Calculated properties

r2SCAN meta-GGA predicts that LaLu4AgS8 (R3m) (remark: without LO-TO splitting) has an ω_max(Γ) of 344 cm⁻¹.
GGA-PBEsol predicts that SrLiAuGeS2Se2 (P1) has a mass per unit volume of 5.296 g/cc, a mean nearest-neighbour distance of 2.404 angstrom, a unit-cell parameter a of 6.050 angstrom, a lattice parameter b of 6.067 angstrom, a c lattice constant of 6.391 angstrom and a mean bond length at the Li site for 4-fold coordination of 2.570 angstrom.
r2SCAN meta-GGA predicts that BaLaPd2Ga2 (P-3m1) has a ΔH_f of -0.75 eV atom⁻¹.
PET-MAD-S 1.6 (machine-learned potential) gives Al3BP4 (Amm2) a cell volume per atom of 18.3 Å³ per atom.
Experiment gives FeC2N2S2 (C2/m) a band gap of 3.2 eV (powder, diffuse reflectance). r2SCAN meta-GGA gives FeC2N2S2 (C2/m) (remark: not the ground state) a calculated energy gap of 0.37 eV.
When unstrained SrO (Fm-3m) is measured, the highest zone-centre phonon is 227 cm⁻¹ (infrared dielectric response). GGA-PBEsol predicts that SrO (F-43m) (using the BaO cell parameters) (remark: without LO-TO splitting) has an ω_max(Γ) of 237 cm⁻¹.
HSE06 hybrid DFT predicts that Ag2CdZrTe4 (I-42m) has a cell volume per atom of 34.2 Å³ per atom.
HSE06 hybrid DFT gives Ca2SnGeSe4 (P2/m) an electron effective mass of 0.23 m_e.